DFT results

compound	space group	system	theory	cell volume per atom [Å³/atom]	measured
cubic PbTiO3	Pm-3m	-	r2SCAN+rVV10	12.1	PbTiO3 (P4mm): volume = 12.67 Å³/atom (158 K, diffraction)
Pt8Ag14F	R-3m	-	r2SCAN	15.9	-
BaTi5O11	P21/c	-	r2SCAN	11.9	volume = 11.77 Å³/atom (diffraction)
Hf12O23	P1	-	r2SCAN	11.8	-
KSr2Ni5Ge5	P4/nmm	-	r2SCAN+rVV10	18.8	-
IrBi2	P2_1/c	-	r2SCAN	25.1	-
MnFeCo2Ni2GaGe	P-4m2	-	r2SCAN	11.9	-
MgCd4O5	I4/m	-	r2SCAN	12.4	-
PbTiO4	P2/c	-	r2SCAN+rVV10	11.7	-
AgRe2N4	I-42m	-	r2SCAN	15.2	-
Mg3Hg2Be5F20	I41/amd	-	r2SCAN	10.9	-
Ba2Sc8Ir5Cu3	I4/mmm	-	r2SCAN	21.1	-
SrSc7Hf8N16	R-3m	-	r2SCAN	11.8	-
Ba6Al2Te3O18	Immm	-	r2SCAN	13.5	-
Hf9Si8N16	P31m	no spin	r2SCAN	12.5	-
sodium tetratitanate	C2/m	-	r2SCAN	12.1	-
Ni8IrAl8Si2	R3m	-	r2SCAN	12.2	-
CsPt4Ge3	P4/mmm	-	r2SCAN+rVV10	21.4	-
Cu2HgGa	P4/nmm	-	r2SCAN	15.0	-
tetragonal zirconium(IV) oxide	-	-	PBE0	11.2	volume = 11.16 Å³/atom (diffraction)
RbY3(CN2)5	Pnna	-	r2SCAN	16.3	-
Cr2IrNb3O12	I4_1md	-	r2SCAN+U	11.1	-
Ag2BeSiS4	I-4	-	r2SCAN	19.1	-
CuSc2Ti6N7	P4_332	-	r2SCAN	10.5	-